DFT results

- hexagonal ordered W0.5Mo0.5S2 (P-6m2, No. 187): HSE06+D3 calculated band gap 1.24 eV; vs experiment: W0.5Mo0.5S2 (alloy, P63/mmc): band gap = 1.4 eV (photoluminescence at ambient conditions)
- pyrite-type ZnO2, temperature: 300: r²SCAN lattice thermal conductivity in its best direction at 300 K by the Boltzmann equation in r2SCAN 12.83 W/(m K), mean lattice thermal conductivity with one isotope of each element at 300 K by the Boltzmann equation in r2SCAN 13.12 W/(m K), share of the heat-carrying phonons' scattering that is by four-phonon collisions at 300 K by the Boltzmann equation in r2SCAN 5.9 %, free path beyond which half of the heat is carried at 300 K by the Boltzmann equation in r2SCAN 49.9 nm, lattice thermal conductivity along a at 300 K by the Boltzmann equation in r2SCAN 12.83 W/(m K), lattice thermal conductivity along b at 300 K by the Boltzmann equation in r2SCAN 12.83 W/(m K)
- cubic IrSbTe (P213, No. 198): Meep, on r2SCAN with the gap of HSE06 wire-grid extinction ratio at 365 nm 52.4 dB, wire-grid transmittance at 365 nm 56 %
- Li2GeSe3 (Cc): ensemble Monte Carlo (on r2SCAN's valleys corrected by HSE06) (remark: with couplings borrowed from higher states) drift velocity of electrons at 100 kV/cm 0.21 10⁷ cm/s
- monoclinic Au9Na7S8 (C2, No. 5): PBEsol formation energy -0.56 eV/atom
- Pd6PH2 (P21/m): r²SCAN bulk modulus 163 GPa
- tetragonal AlNb2SiAs2 (P-4m2, No. 115), spin-orbit: if heavy: r²SCAN resistivity at 300 K of a square wire 8 nm wide in r2SCAN, with any correction for spin-orbit coupling 43.4 μΩ cm
- tetragonal WNbO5 (P4/n, No. 85): r2SCAN+U net magnetic moment 0.00 μB/atom
- orthorhombic InLi2GeO3N (Pmn21, No. 31): a calculation of effective masses (r2SCAN on HSE06's structure, without spin-orbit coupling) distance from the electrons' edge to the other spin's 0.00 eV, electrons' distance to the next band at their edge 2.12 eV, holes' least distance to the next band, among the states near their edge 0.00 eV, hole mass in the lightest direction 1.53 mₑ, hole mass in the heaviest direction 28.21 mₑ, distance from the holes' edge to the other spin's 0.00 eV
- RaSnO3 (Pm-3m), temperature: 300: HSE06 lattice thermal conductivity in its best direction at 300 K by the Boltzmann equation in HSE06 9.44 W/(m K), mean lattice thermal conductivity with one isotope of each element at 300 K by the Boltzmann equation in HSE06 9.55 W/(m K), share of the heat-carrying phonons' scattering that is by four-phonon collisions at 300 K by the Boltzmann equation in HSE06 6.0 %, free path beyond which half of the heat is carried at 300 K by the Boltzmann equation in HSE06 39.9 nm, lattice thermal conductivity along a at 300 K by the Boltzmann equation in HSE06 9.44 W/(m K), lattice thermal conductivity along b at 300 K by the Boltzmann equation in HSE06 9.44 W/(m K)
- Cs2AgNbTe4 (Fddd): HSE06 calculated least direct gap 2.08 eV, calculated band gap with spin-orbit coupling 1.81 eV
- monoclinic WVAgO6 (Cc, No. 9): r²SCAN density 5.43 g/cm³, energy above competing phases 64 meV/atom, cohesive energy 5.59 eV/atom